First-principles data

With DFT (r2SCAN), we obtain for the thulium rhodium germanide Tm3RhGe2 in Pnma a mean atomic volume of 21.9 Å³ per atom.
With hybrid DFT (HSE06), we obtain for Ba3NaSbO6 in R-3c a mean atomic volume of 16.5 Å³ per atom.
Calculations on LiNbO3-type NiPbO3 with DFT (r2SCAN) yield a mean atomic volume of 11.7 Å³ per atom.
With the study of a defect (r2SCAN, against HSE06's band edges), we obtain for V on Ga's site in CaGa2O4 in P21/c a defect formation energy at mid-gap under the most favorable growth conditions of -0.37 eV.
With DFT-PBEsol, we obtain for CrZr7P16O56 in P-1 a D_calc of 2.98 g/cm3 and an energy above the convex hull of competing phases of 15 meV/atom.
Calculations on the cesium rubidium sulfide CsRbS in P4/nmm with r2SCAN+rVV10 yield a net spin moment of 0.00 μB per atom.
Calculations on the (111) facet of ordered Ge0.125Si0.875 in P-43m with r2SCAN+rVV10 (remark: may be polar) yield an E_surf of 1.75 J m⁻².
With r2SCAN+rVV10, we obtain for In15CrSe16S8 in Cm (remark: the magnetic order is undecided) a largest local moment of 2.64 μ_B, a magnetization of 0.03 T and an energetic preference for ferromagnetism over the lowest-lying alternative ordering of 0.0 meV per magnetic atom.
With RPA, on RPBE's structures, we obtain for the (0001) facet of MAX-phase GaTa2C (sites: 1) a RPA adsorption energy of H of -1.10 eV.
Calculations on the (110) facet of sodium aluminum selenide NaAlSe2 in I4/mcm with DFT (r2SCAN) yield an E_surf of 0.17 J m⁻².
With DFT (r2SCAN), we obtain for the copper cobalt oxide Cu2CoO3 in Pmmn a bulk modulus of 117 GPa.
Calculations on the zirconium iridium antimonide ZrIrSb in F-43m with hybrid DFT (HSE06) yield a computed VBM–CBM gap of 2.08 eV. Experiment gives ZrIrSb (F-43m) an optical gap of 1.9 eV (diffuse reflectance).
With DFT (r2SCAN), we obtain for the (0001) facet of MnMgO3 ilmenite a valence band maximum below the vacuum level of 5.61 eV.
Calculations on Ba3Ta4NbO15 in P4/mbm with DFT (r2SCAN) yield a rigidity modulus of 106 GPa and a modulus of elasticity in tension of 268 GPa.
With DFT (r2SCAN), we obtain for the (110) facet of intermetallic Ti5Nb2Mo5 in C2/m an E_surf of 2.54 J m⁻².
Calculations on the copper manganese indium selenide CuMnInSe3 in Cm with r2SCAN+rVV10 yield a largest local moment of 4.22 μ_B, a magnetization of 0.00 T and an energetic preference for ferromagnetism over the lowest-lying alternative ordering of -41 meV per magnetic atom.
With r2SCAN+D4, we obtain for Zr5As2Te4 in C2/m a mean atomic volume of 24.9 Å³ per atom.
Calculations on the (0001) facet of hafnium zinc nitride Hf2ZnN in P63/mmc with RPBE yield a DFT-RPBE adsorption energy Ead of molecularly adsorbed CO of -2.17 eV.
With DFT (r2SCAN), we obtain for the (010) surface of SrAl2SiO3N2 in P212121 a valence band maximum below the vacuum level of 4.47 eV.
Calculations on the zirconium titanium aluminum antimonide Zr6Ti4Al3Sb3 in P-62m with DFT (r2SCAN) yield a net spin moment of 0.00 μB per atom.
With DFT (r2SCAN), we obtain for Ga2Si2O7 in C2/c a net spin moment of 0.00 μB per atom.
With DFT (r2SCAN), we obtain for Rb2TiAs2O8 in Pnma a net spin moment of 0.00 μB per atom.
With r2SCAN (on a learned potential's structures, which DFT didn't relax again where its forces were small, with any size correction from that potential's own relaxations), we obtain for BiGaO3 in Pcca (ion: Cu, by: interstitial, directions: 1) a copper interstitial migration energy along the most favorable pathway of 0.348 eV.
Calculations on the (01-1) facet of In8RhP7F48 in P1 with DFT (r2SCAN) yield an E_surf of 0.07 J m⁻².
With r2SCAN+rVV10, we obtain for the (1-11) facet of RbSbF5 in P1 an E_surf of 0.24 J m⁻².
Calculations on the (101) facet of scandium tantalum nitride Sc2TaN3 in Pnma with r2SCAN+rVV10 yield a work function φ of 1.90 eV.
With DFT (r2SCAN), we obtain for Y4Zn3In in R-3m a computed VBM–CBM gap of 0.00 eV.
Calculations on the barium yttrium cobalt oxide BaY2CoO5 in Pnma with r2SCAN+U yield a formation enthalpy of -3.15 eV atom⁻¹.
With DFT (r2SCAN), we obtain for the (110) facet of α-Zr5Si4 a H adsorption energy (r2SCAN) of -1.24 eV.
With DFT (r2SCAN), we obtain for Cd2SiO4 in Fddd a bulk modulus of 130 GPa. Experiment gives Cd2SiO4 (Fddd) a bulk modulus of 119.2 GPa (single crystal, 298 K, single-crystal X-ray diffraction in a diamond-anvil cell to 9.51 GPa).
Calculations on the scandium zirconium oxide Sc2Zr5O13 in P-1 with DFT (r2SCAN) yield a formation enthalpy of -3.73 eV atom⁻¹.
Calculations on MgOHF in Pnma with r2SCAN+U, scaled to measurement yield an Eem(Mn²⁺) from r²SCAN+U of 1.82 eV.